Simulation summary

* InAg2BiSb2 in R3m, rhombohedral: PET-OMat-S (machine-learned potential) (remark: without LO-TO splitting) top zone-centre optical mode 113 1/cm
* Hf3VO8 in Amm2: PET-OMat-S (machine-learned potential) (remark: without LO-TO splitting) top zone-centre optical mode 706 1/cm
* rutile SnO2 in P42/mnm, +1.6% biaxial strain in the (001) plane: DFT (LDA) (remark: without LO-TO splitting) top zone-centre optical mode 721 1/cm [experiment: unstrained SnO2 (P42/mnm): highest zone-centre phonon 781 cm⁻¹ (Raman)]
* 2H-CuInO2 in P6_3/mmc, hexagonal, ε_biax = -3.6% in the (0001) plane, all other strains zero: MACE-MPA-0 (machine-learned potential) (remark: without LO-TO splitting) top zone-centre optical mode 696 1/cm [experiment: unstrained CuInO2 (3-layer polytype, R-3m): highest zone-centre phonon 678 cm⁻¹ (powder, Raman)]